Task: estimate the LDA result for Sr2HfNiO6 (P4/mmm) (-0.75% biaxial strain in the (110) plane).
Answer: DOS spin polarization near EF -15.38 % and largest atomic spin magnetic moment 0.106 μ_B

Task: estimate the PBEsol result for Mg₂Fe₃Ge (R3̄m, No. 166).
Answer: volume 14 Å^3/atom

Q: What does r²SCAN give for Hf₃Pt (Pm3̄n, No. 223)?
A: The volume is 19 Å^3/atom.

Q: What does HSE03 give for NbW₅Mo (Fmm2, No. 42) (biaxially strained by +0.75% in the (001) plane)?
A: The DOS within ~0.2 eV of EF is 0.351 states/eV per atom.

Task: estimate the PBEsol result for CuAs2O6 (P-1).
Answer: density 3.899 g/cm³, mean NN distance 1.757 angstrom, lattice constant a 4.861 angstrom, unit-cell parameter b 5.139 angstrom, unit cell dimension c 5.395 angstrom and average As-site bond length (5 nearest neighbors) 1.826 angstrom

Q: What does r2SCAN+D3(BJ) give for Ga₂SeS (R3m, No. 160) (under biaxial strain of +2% in the (0001) plane, other dimensions fixed)?
A: The mean NN distance is 2.412 angstrom, the smallest first-neighbour distance of sulfur is 2.379 angstrom and the first-shell S bond distance (max.) is 2.379 angstrom.

Task: estimate the LDA result for Co₇Ni₂ (P3̄1m, No. 162).
Answer: magnetic moment per atom 1.4 μB/atom

Task: estimate the HSE06 result for Al₃Ni₄ (I4/mmm, No. 139).
Answer: volume 12 Å^3/atom

Task: estimate the rVV10 result for C₆H₁₀S₂ (P2₁/c, No. 14) (biaxially strained by -0.75% in the (001) plane).
Answer: volume 10 Å^3/atom

Q: What does PBEsol give for SrInVF₆ (P312, No. 149)?
A: The volume is 18 Å^3/atom.

Task: estimate the mBEEF result for IrZn₇ (Fm3̄m, No. 225).
Answer: volume 14 Å^3/atom

Task: estimate the HSE06+D3(BJ) result for C31H19N3 (Cc) (at 4.5 GPa).
Answer: effective mass of electrons 3.47 m0

Task: estimate the MS1 result for Ta2Pd2AlIn (P-4m2) (remark: doubtful).
Answer: hole effective mass (harmonic mean over directions) 0.164 m0

Q: What does LDA give for InGaS₂ (P3m1, No. 156)?
A: The effective mass of electrons is 0.16 m0.

Task: estimate the PBEsol result for Zn2OCl2 (Fddd) (+0.5% uniaxial strain along [001]).
Answer: volume 17 Å^3/atom

Task: estimate the RPA@r2SCAN result for Hf₃C₂N (P3̄m1, No. 164) (remark: doubtful: it includes the strain energy of another functional's geometry).
Answer: formation energy per atom -1.4 eV per atom

Q: What does LDA give for Nb₃MoAl₂B₂ (P3m1, No. 156)?
A: The calculated bandgap is 0.0 eV.

Q: What does LDA give for cobalt disilicide (Pnnm, No. 58)?
A: The volume is 13 Å^3/atom.
Measurements on CoSi2 (Fm-3m) find a volume of 12.87 Å³/atom (diffraction).

Task: estimate the HSE06 result for BaBi₂Ga₂O₇ (R32, No. 155) (in the BaBi₂Al₂O₇ lattice).
Answer: calculated lowest direct band-gap energy E_dir 4.625 eV

Q: What does BEEF-vdW give for GeSb₄Se₇ (P3̄m1, No. 164)?
A: The single-crystal elastic constant C33 is 11.70 GPa, the single-crystal elastic constant C44 is 5.82 GPa and the Hill-averaged Poisson ratio is 0.219.

Q: What does PBEsol0 give for Sn₄Ge₂S₃Te₃ (P3m1, No. 156)?
A: The calculated bandgap is 0.6 eV.

Q: What does rVV10+U+SOC give for IrSi4O10 (P4/ncc)?
A: The magnetic moment per atom is 0.2 μB/atom.

Task: estimate the r²SCAN result for mercury chromite (I4₁/amd, No. 141) (biaxially strained by -1% in the (100) plane).
Answer: largest atomic spin magnetic moment 2.425 μ_B, energy difference ΔE with respect to the unstrained lattice 1.765 meV/atom and avg. in-plane stress (+ = tension) -2.414 GPa
In experiments on HgCr2O4 (Fd-3m), the ordered moment is 1.74 μB (for Cr, assuming a single magnetic phase, at a low temperature, by neutron diffraction, on a polycrystal).

Task: estimate the r²SCAN result for Mn2PtAl3 (Pmmm) (spins up-down-up-down) (remark: doubtful: it relaxed to a cell whose proportions differ from the given one's by over 8%).
Answer: volume 14 Å^3/atom